{"compound": "tetragonal lead tin oxide (PbSnO2)", "space_group": "No. 129", "system": "+0.8% equibiaxial strain in (001)", "method": "HSE06@PBE", "computed smallest direct gap [eV]": 2.550}
{"compound": "tetragonal Mg4SnSiO8", "space_group": "No. 82", "method": "HSEsol", "computed smallest direct gap [eV]": 4.544}
{"compound": "marcasite FeTe2", "space_group": "Pnnm", "system": "+1% uniaxial strain along [010]", "method": "DFT-PBE", "remark": "doubtful: the gap is so narrow that the bands may be crossed or inverted", "computed smallest direct gap [eV]": 0.618}
{"compound": "tetragonal Sr6CN2S", "space_group": "No. 123", "method": "DFT-r2SCAN", "computed smallest direct gap [eV]": 0.344}
{"compound": "trigonal aluminum indium nitride (Al2InN3)", "space_group": "No. 164", "system": "(0001) biaxial strain, ε_∥ = +2%, ε_⊥ = 0", "method": "HSE06@PBE", "computed smallest direct gap [eV]": 3.417}
{"compound": "h-MgO", "space_group": "P63/mmc", "method": "DFT-PBE", "computed smallest direct gap [eV]": 3.282, "lab value": "MgO (Fm-3m): band gap 7.77 eV"}
{"compound": "orthorhombic GeSi2N4", "space_group": "No. 74", "system": "+1.6% equibiaxial strain in (001)", "method": "optB86b-vdW", "computed smallest direct gap [eV]": 1.812}
{"compound": "GaAl2P3", "space_group": "I-4m2", "system": "+2% biaxial strain in the (100) plane", "method": "PBE0@PBE", "computed smallest direct gap [eV]": 3.140}
{"compound": "monoclinic Cs2PNO6", "space_group": "No. 6", "system": "(100) biaxial strain, ε_∥ = +2%, ε_⊥ = 0", "method": "PBE0@PBE", "computed smallest direct gap [eV]": 5.813}
{"compound": "orthorhombic rubidium yttrium cadmium nitride (RbYCdN2)", "space_group": "No. 16", "system": "+1.2% equibiaxial strain in (100)", "method": "PBE0@PBE", "computed smallest direct gap [eV]": 1.809}
{"compound": "trigonal ordered Mg0.25Zn0.75O", "space_group": "No. 156", "system": "uniaxial strain ε = -1% along [0001]", "method": "DFT-r2SCAN", "computed smallest direct gap [eV]": 1.684, "lab value": "Mg0.25Zn0.75O (alloy, wurtzite, P63mc): band gap 3.8 eV (film, 300 K, optical absorption)"}
{"compound": "GeSiO4", "space_group": "P21/c", "method": "GW (G0W0@PBE)", "computed smallest direct gap [eV]": 5.204}